At the r²SCAN level, monoclinic barium strontium palladium telluride Ba3SrPd4Te4 (C2) (+0.75% equibiaxial strain in (010)) shows a computed band-gap energy of 0.39 eV.
At the GGA-PBEsol level, monoclinic platinum zinc silicide Pt2ZnSi2 (C2/m) shows a formation enthalpy of -0.54 eV per atom.
According to LDA, orthorhombic potassium aluminum oxide KAlO2 (Pbca) (+1.6% equibiaxial strain in (001)) has a conduction-band effective mass of 0.43 mₑ.
At the HSE06+D3 level, S (P3221) (at 1.5 GPa) shows a computed min. direct gap of 3.330 eV and a reciprocal of the direction-averaged inverse hole effective mass of 1.373 mₑ.
At the OFR2 level, monoclinic Pb5S2SeTe2 (C2/m) (remark: doubtful: it includes the strain energy of another functional's geometry) shows a formation enthalpy of -0.55 eV per atom.
At the GGA-PBEsol level, cubic Ag6PO5Br (F-43m) shows a formation enthalpy of -0.66 eV per atom.
At the r²SCAN level, orthorhombic ordered NbSe0.5S0.5 (Pmm2) (Pmm2 ordering, 25% unlike pairs) shows a V/N of 16.7 Å3/atom.
At the MACE-MPA-0+D3(BJ) (machine-learned potential) level, trigonal cadmium mercury zinc telluride CdHgZn4Te6 (P3m1) (remark: without LO-TO splitting) shows a highest Γ-point phonon frequency of 188 cm-1.
According to r2SCAN+rVV10, tetragonal Re2Co2Pd2GaAl (P-4m2) has a magnetization M of 0.59 μ_B/atom.
At the r²SCAN level, orthorhombic hafnium tin oxide Hf2SnO (Fdd2) (at p = 4 GPa) shows a first-shell Sn bond distance (max.) of 3.297 Å and a relative volume change of -2.769 %.
At the HSE12 level, epsilon-Bi2O3 (-1.2% equibiaxial strain in (001)) shows a computed min. direct gap of 3.544 eV. Experimentally, unstrained Bi2O3 (β, tetragonal, P-421c) has a band gap of 2.58 eV.
According to HSE06+D3, triclinic C7H7BrN2S (P-1) has a unit-cell parameter a of 5.385 Å, a unit cell dimension b of 8.519 Å, a unit-cell parameter c of 9.714 Å, a ρ of 1.778 g/cm^3, an average nearest-neighbour interatomic distance of 1.190 Å and a distance from bromine to the closest atom in its first coordination shell of 1.887 Å. Experimentally, C7H7BrN2S (P-1) has a = 5.531, b = 8.532, c = 9.425 Å (single crystal, 100 K, single-crystal X-ray diffraction, on the paper's own axes).
At the r2SCAN+D3(BJ) level, rhombohedral silver titanium chloride Ag2TiCl6 (R-3) (same cell size and shape as Ag2ZrCl6) shows a c33 of 31.89 GPa, a c44 of 5.84 GPa and a Hill-averaged Poisson ratio of 0.319.
According to HSE06@PBE, Mg6SSe2Te3 (Pm) has a computed min. direct gap of 2.771 eV.
At the LDA level, trigonal barium strontium antimonide Ba2SrSb2 (P-3m1) shows a c44 of 15.33 GPa, a Hill-averaged Poisson ratio of 0.321, a longitudinal sound speed in the polycrystalline material of 3.126 km/s, an aggregate shear-wave velocity V_S of 1.606 km/s and an elastic-constant Debye temperature T_D of 157.0 K.
According to SOGGA, Co2Ge (Pnma) (+1.6% uniaxial strain along [010]) has an electronic DOS in a window of about ±0.4 eV centered on the Fermi energy of 1.083 states/eV per atom, a spin polarization near the Fermi level of -22.10 % and a largest local magnetic moment (spin contribution) of 0.645 μB.
At the BEEF-vdW level, monoclinic Ir-Co-Ni compound IrCo2Ni8 (C2/m) (under uniaxial strain of -3% in the [010] direction) shows an electronic DOS in a window of about ±0.4 eV centered on the Fermi energy of 1.290 states/eV per atom, a spin polarization near the Fermi level of -49.56 % and a largest local magnetic moment (spin contribution) of 1.751 μB.
At the LDA level, rhombohedral Co3Ge2Se2 (R-3m) (same cell size and shape as Co3Ge2S2) shows an electronic DOS in a window of about ±0.2 eV centered on the Fermi energy of 0.640 states/eV per atom.
At the r²SCAN level, monoclinic Sn2Cd3STe4 (C2/m) shows a ρ of 6.540 g/cm^3, an average nearest-neighbour interatomic distance of 2.889 Å, a unit-cell parameter a of 14.31 Å, a unit cell dimension b of 4.366 Å, a unit-cell parameter c of 10.61 Å and a β angle of the conventional unit cell of 121.1 degrees.
According to GGA-PBEsol, cubic Ti-Fe-Ir compound TiFe4Ir (F-43m) has a longitudinal sound speed in the polycrystalline material of 5.847 km/s, an aggregate shear-wave velocity V_S of 3.224 km/s and an elastic-constant Debye temperature T_D of 469.0 K.
According to BEEF-vdW, Mg2In2S3Te2 (P-3m1) has a V/N of 28.1 Å3/atom.
According to SevenNet-0 (machine-learned potential), rhombohedral magnesium mercury zinc oxide Mg3HgZn3O7 (R3m) has a V/N of 13.1 Å3/atom.
According to HSE06, tetragonal Zr-Mn-Zn compound ZrMn2Zn3 (P4/mmm) (remark: not the ground state) has a largest local magnetic moment (spin contribution) of 4.010 μB.
At the r2SCAN+D3(BJ) level, triclinic C18H10Cl2O2S2 (P-1) (at p = 4 GPa) (remark: doubtful) shows a reciprocal of the direction-averaged inverse hole effective mass of 2.755 mₑ.
According to r²SCAN, tetragonal lithium indium gallium sulfide Li2InGaS4 (I-42m) has a formation enthalpy of -1.17 eV per atom.
According to HSE06, trigonal potassium silver ruthenium chloride KAgRuCl6 (P312) (remark: doubtful: the run may have ended in a false, metastable or unconverged electronic or spin state) has a computed band-gap energy of 0.00 eV.
At the r²SCAN level, tetragonal Ta-Pd-Hg compound TaPdHg2 (P4/mmm) (same cell size and shape as ZrPdHg2) shows an electronic DOS in a window of about ±0.2 eV centered on the Fermi energy of 1.016 states/eV per atom.
According to r²SCAN, tetragonal Fe-Mn-Ga compound Fe4MnGa5 (P4/mmm) has a magnetization M of 1.13 μ_B/atom.
According to PET-MAD-S 1.6 (machine-learned potential), PtPdSb4 (Imma) (remark: doubtful: it relaxed to a cell whose proportions differ from the given one's by over 8%) has a formation enthalpy of -0.15 eV per atom.
According to r2SCAN+rVV10, hexagonal La-Zn-Pb compound La5ZnPb3 (P63/mcm) (-1.6% equibiaxial strain in (0001)) has an electronic DOS in a window of about ±0.4 eV centered on the Fermi energy of 1.021 states/eV per atom, an energy relative to the unstrained structure of 6.167 meV per atom and a ⟨σ_∥⟩ (tension positive) of -1.955 GPa.
At the SG4 level, In3Ga3P2As4 (P3m1) (+2.4% biaxial strain in the (11-20) plane) shows an energy relative to the unstrained structure of 10.12 meV per atom and a ⟨σ_∥⟩ (tension positive) of 2.891 GPa.
According to r²SCAN, Sn5Si3 (P-4m2) has a unit-cell parameter a of 4.322 Å, a unit-cell parameter c of 12.38 Å, a ρ of 4.869 g/cm^3, an average nearest-neighbour interatomic distance of 2.625 Å, a distance from tin to the closest atom in its first coordination shell of 2.619 Å and a first-shell Sn bond distance (max.) of 2.782 Å.